Calculations on Mg₄In₄SiTe₁₂ (P3, trigonal) with r2SCAN+rVV10 yield a V/N of 33.4 Å3/atom.
With DFT (r2SCAN), we obtain for Nd₂Rh₂Al (Fdd2, orthorhombic) a V/N of 21.7 Å3/atom.
With DFT (r2SCAN), we obtain for Li3SiS (R-3m) a V/N of 15.9 Å3/atom.
With HSE06+D3, we obtain for barium hexafluorophosphate (Ba(PF₆)₂) (P4̄m2, tetragonal) a V/N of 15.3 Å3/atom.
With hybrid DFT (HSE06), we obtain for Mg₇OsMo₁₆O₅₆ (P1, triclinic) a V/N of 16.2 Å3/atom.
With hybrid DFT (HSE06), we obtain for GaCr₃O₆ (R3, rhombohedral) a V/N of 9.6 Å3/atom.
Calculations on La₂CoOsAl₄ (P2₁/m, monoclinic) with DFT (r2SCAN) yield a V/N of 19.9 Å3/atom.
Calculations on Cs₄SnTe₂Se₂ (Pnma, orthorhombic) with DFT (r2SCAN) yield a V/N of 47.5 Å3/atom.
Calculations on Ba₃PtO₄ (P1̄, triclinic) with DFT (r2SCAN) yield a V/N of 18.6 Å3/atom.
With hybrid DFT (HSE06), we obtain for ZFO (ZnFe₂O₄) (R3̄, rhombohedral) a V/N of 13.6 Å3/atom. When ZnFe2O4 (Fd-3m) is measured, the volume is 10.74 Å³/atom (diffraction).
Calculations on Li₂CuGa₄ (P4/mmm, tetragonal) with DFT (r2SCAN) yield a V/N of 15.3 Å3/atom.
With r2SCAN+rVV10, we obtain for La₅Ge₂Te₂ (Cmce, orthorhombic) a V/N of 30.9 Å3/atom.
Calculations on CdI2-type hafnium disulphide (non-spin-polarized) with r2SCAN+rVV10 yield a V/N of 22.3 Å3/atom.
With DFT (r2SCAN), we obtain for MgSc₆C₂O₆ (Fm3̄m, cubic) a V/N of 11.8 Å3/atom.
Calculations on Ba₃TeS₂ (P3̄m1, trigonal) with r2SCAN+rVV10 yield a V/N of 35.8 Å3/atom.
Calculations on SrAl₂Si₃S₁₀ (P4/mcc, tetragonal) with DFT (r2SCAN) yield a V/N of 25.8 Å3/atom.
Calculations on YBiAlRhO6 (P-1) with DFT (r2SCAN) yield a V/N of 11.2 Å3/atom.
Calculations on orthorhombic CaHfO3 (Pnma) with DFT (r2SCAN) yield a V/N of 12.7 Å3/atom.
With DFT (r2SCAN), we obtain for Cs₁₁Sb₃O₁₃ (P1, triclinic) a V/N of 29.4 Å3/atom.
With DFT (r2SCAN), we obtain for KNb₈O₁₄ (P2/m, monoclinic) a V/N of 13.4 Å3/atom.
Calculations on sodium metaphosphate (NaPO₃) (P1̄, triclinic) with DFT (r2SCAN) yield a V/N of 12.6 Å3/atom. In experiments on NaPO3 (P21/c), the volume is 13.12 Å³/atom (diffraction).
Calculations on La₄Ru₁₂Rh₃SbAs₄₈ (R3̄, rhombohedral) with DFT (r2SCAN) yield a V/N of 18.7 Å3/atom.
Calculations on LiMg₅Nb₅O₁₇(SO₄) (P1, triclinic) (non-spin-polarized) with r2SCANh yield a V/N of 12.5 Å3/atom.
Calculations on Cs₄PtSn₉ (I4mm, tetragonal) with r2SCAN+rVV10 yield a V/N of 43.4 Å3/atom.